Computed values

Zn6N (P-31m) by TM (remark: doubtful: it includes the strain energy of another functional's geometry) -> formation energy 0.3 eV per atom
TiPtNiZn (I-4m2) by DFT (r2SCAN) -> electronic DOS in a window of about ±0.2 eV centered on the Fermi energy 0.422 states/eV per atom, ⟨vF⟩ 1.988 10⁵ m/s
LaCuO2 (P63/mmc) by AM05 -> volume 18 Å³ per atom [measured: LaCuO2 (R-3m): volume = 18.10 Å³/atom (diffraction)]
Ba2PtCuZn6 (Fm-3m) by DFT (r2SCAN) -> formation energy -0.3 eV per atom
K3MgZn2P3O12 (C2) by SevenNet-l3i5 (machine-learned potential) -> formation energy -2.2 eV per atom
TiVSn2S8 (P-3m1), -1.2% (0001) biaxial strain by rVV10 -> volume 21 Å³ per atom
YFe2Ge2 (I4/mmm) by PBEsol+DMFT -> max. long-lived d moment (PM state) 1.576 μB, highest instantaneous on-site magnetic moment of the d electrons 2.233 μB, quasiparticle mass enhancement 3.336
VCu5 (Cmmm) by PET-OMat-S (machine-learned potential) -> formation energy 0.1 eV per atom
Ag8Pd (P-3m1) by DFT (LDA) -> electronic DOS in a window of about ±0.2 eV centered on the Fermi energy 0.303 states/eV per atom
Ru3CoAl4 (Cmmm) by DFT (r2SCAN) -> electronic DOS in a window of about ±0.2 eV centered on the Fermi energy 0.649 states/eV per atom
Cd2TaN3 (C2/m), +2.4% uniaxial strain along [100], other dimensions held by DFT (PBEsol) -> calculated smallest direct gap 1.220 eV
Ag3AlGa2S6 (P31c), +2.4% [11-20] uniaxial strain by B1WC -> calculated smallest direct gap 2.260 eV